[HSE06@PBE] ZnGeO₂ (Cmc2₁), fixed SnGeO₂ cell: calculated band gap = 1.69 eV
[PBE0@PBE] wolframite-type MgWO4 (P2/c), +1.6% biaxial strain in the (100) plane: calculated band gap = 5.77 eV [experiment: unstrained MgWO4 (wolframite, P2/c): band gap = 4.06 eV (direct, optical absorption)]
[HSE06] AlB₂N₃ (C2/m): calculated band gap = 4.44 eV
[HSE06@PBE] Zn2HfGeO6 (R3): calculated band gap = 4.64 eV
[PBE] ordered Na₀.₅Li₀.₅TaO₃ (R32), +3% uniaxial strain parallel to [11̄00]: calculated band gap = 2.92 eV
[LAK] MnSiN₂ (Pna2₁), +0.5% isotropic strain within the (010) plane: calculated band gap = 2.85 eV [experiment: unstrained MnSiN2 (Pna21): band gap = 3.5 eV (powder, diffuse reflectance)]
[PBEsol] Ru2Si (Pnma), +1% biaxial strain in the (100) plane: calculated band gap = 0.00 eV
[PW91] Zr₂NbN₃ (P3̄m1): calculated band gap = 0.00 eV
[PBEsol] NaAlPb (P4/nmm): calculated band gap = 0.00 eV
[PBE] ordered InP₀.₈As₀.₂ (Imm2), -3% uniaxial strain parallel to [010]: calculated band gap = 0.15 eV
[PW91] Hf₂NbN₃ (P3̄m1): calculated band gap = 0.00 eV
[LDA] MgIn₂SiO₆ (I4/m): calculated band gap = 0.92 eV
[PBE0] Cu₂S (P4₃2₁2), +1% axial strain along [110] at fixed cross-section: calculated band gap = 2.38 eV [experiment: unstrained Cu2S (phase not stated): band gap = 1.2 eV]
[r2SCAN] WAs₂ (C2/m), -2.4% isotropic strain within the (010) plane: calculated band gap = 0.00 eV
[HSE06] CdPbSTe (R3m), fixed CdSnSTe cell: calculated band gap = 0.76 eV
[rSCAN] W2C (P-31m), -1.5% biaxial strain in the (0001) plane: calculated band gap = 0.00 eV [experiment: unstrained W2C (orthorhombic, Pbcn): band gap = 0 eV (metallic, no gap)]
[PBE] NaCu₂Br₃ (Cmcm): calculated band gap = 1.46 eV
[PBE] PbGe₇ (P3m1), +1.2% uniaxial strain parallel to [11̄00]: calculated band gap = 0.00 eV
[PBE] BAlN2 (P3m1): calculated band gap = 3.99 eV
[HSE06@PBE] LiPTeO₆ (Imma): calculated band gap = 3.61 eV
[PBEsol] MnBr₂, nanosheet (remark: not the ground state): calculated band gap = 1.30 eV
[PBEsol] ordered Hf₀.₂₅Zr₀.₂₅Ti₀.₅Si (Pm), -1.5% uniaxial strain parallel to [010]: calculated band gap = 0.00 eV
[PBE] SrZrBi₂ (R3̄m): calculated band gap = 0.00 eV
[HSE03] rhombohedral FeF₃, (0001)-plane biaxial strain: +3%, cell clamped out of plane: calculated band gap = 5.11 eV
[r²SCANh] In4GaSb3As2 (Imm2): calculated band gap = 0.42 eV
[PW91] NbAs (I4₁md), (100)-plane biaxial strain: +3%, cell clamped out of plane: calculated band gap = 0.00 eV [experiment: unstrained NbAs (I41md): band gap = 0 eV (a metal, no gap)]
[PBE] CuScF₄ (R3̄m), fixed CuTlF₄ cell: calculated band gap = 0.93 eV
[LDA] AgCrO₂ (C2/m), (010)-plane biaxial strain: +1.5%, cell clamped out of plane: calculated band gap = 0.58 eV [experiment: unstrained AgCrO2 (R-3m): band gap = 1.68 eV]
[SCAN] tetragonal PbTiO3 (P4mm): calculated band gap = 2.00 eV
[r2SCAN] ferberite (FeWO4) (P2/c), no spin: calculated band gap = 0.00 eV
[HSE06@PBE] GeSi₂O₆ (C2): calculated band gap = 6.49 eV
[PW91] Hf₃Co₄Ni₂Si₆ (Fmmm): calculated band gap = 0.00 eV